Calculated properties

alpha-ThSi2-type CaSi2
functional: PBE
volume per atom: 20.7 Å³ per atom
measured: CaSi2 (P-3m1): volume = 22.25 Å³/atom (diffraction)

SbAl [Pmmn]
functional: PBEsol
volume per atom: 23.3 Å³ per atom
measured: SbAl (F-43m): volume = 28.86 Å³/atom (diffraction)

iron zirconium silicide (Fe2ZrSi2) [I4/mmm, #139]
functional: LDA
volume per atom: 13.1 Å³ per atom

zinc oxide (ZnO) [F-43m, #216]
functional: MACE-MPA-0+D3(BJ) (machine-learned potential)
volume per atom: 12.2 Å³ per atom
measured: ZnO (P63mc): volume = 11.80 Å³/atom (diffraction)

zinc-blende BeTe, uniaxial [111] strain of +1%
functional: GFN1-xTB (tight binding)
volume per atom: 21.6 Å³ per atom

LuTi3N4 [Pm-3m]
functional: PBEsol
volume per atom: 10.2 Å³ per atom

cubic ZrC, uniaxial [110] strain of +1.5%
functional: r²SCAN
volume per atom: 13.2 Å³ per atom
measured: unstrained ZrC (Fm-3m): volume = 12.98 Å³/atom (298 K, diffraction)

wurtzite CdSe [P63mc, #186], -3% equibiaxial strain in (0001)
functional: PBE+D3(BJ)
volume per atom: 27.9 Å³ per atom
measured: unstrained CdSe (P63mc): volume = 28.05 Å³/atom (diffraction)

rock-salt CaO [Fm-3m, #225], uniaxial [111] strain of -1.6%
functional: rev-vdW-DF2
volume per atom: 13.9 Å³ per atom
measured: unstrained CaO (Fm-3m): volume = 13.97 Å³/atom (293 K, diffraction)

rhombohedral Sb [R-3m], -1% biaxial strain in the (0001) plane
functional: PBE
volume per atom: 32.2 Å³ per atom
measured: unstrained Sb (R-3m): volume = 29.96 Å³/atom (4 K, diffraction)

half-Heusler TiNiSn
functional: PBE
volume per atom: 17.5 Å³ per atom
measured: volume = 17.44 Å³/atom (diffraction)

Zn2HgSSe2 [I-4m2]
functional: PET-OMat-S (machine-learned potential)
volume per atom: 24.6 Å³ per atom

rock-salt KBr
functional: PBE+D4
volume per atom: 36.1 Å³ per atom
measured: volume = 35.69 Å³/atom (diffraction)

2H-Si0.5Ge0.5
functional: LDA
volume per atom: 20.9 Å³ per atom

2H-SiC [P63mc], +1.2% uniaxial strain along [0001]
functional: PBEsol
volume per atom: 10.5 Å³ per atom
measured: unstrained SiC (P63mc): volume = 10.34 Å³/atom (diffraction)

K2NiF4-type Ba2SnO4
functional: PBEsol
volume per atom: 16.2 Å³ per atom
measured: volume = 16.17 Å³/atom (diffraction)

MgGeN2 [R-3m, #166]
functional: SevenNet-0 (machine-learned potential)
volume per atom: 9.9 Å³ per atom

α-quartz SiO2 [P3121]
functional: PBEsol
volume per atom: 12.9 Å³ per atom
measured: volume = 12.55 Å³/atom (diffraction)

NaCl-type CsF
functional: PBEsol
volume per atom: 26.4 Å³ per atom
measured: volume = 27.11 Å³/atom (diffraction)

cubic BAs [F-43m]
functional: PET-OMat-S (machine-learned potential)
volume per atom: 14.0 Å³ per atom
measured: volume = 13.63 Å³/atom (diffraction)

L12 PtAu3 [Pm-3m]
functional: PBEsol
volume per atom: 16.5 Å³ per atom

zinc-blende InP [F-43m], -0.75% uniaxial strain along [001]
functional: revPBE
volume per atom: 27.1 Å³ per atom
measured: unstrained InP (F-43m): volume = 25.27 Å³/atom (diffraction)

Ti [P6/mmm], -1% biaxial strain in the (0001) plane
functional: GFN1-xTB (tight binding)
volume per atom: 18.0 Å³ per atom
measured: unstrained Ti (P63/mmc): volume = 17.66 Å³/atom (diffraction)

cadmium oxide (CdO) [Fm-3m, #225]
functional: r²SCAN
volume per atom: 13.2 Å³ per atom
measured: volume = 12.94 Å³/atom (diffraction)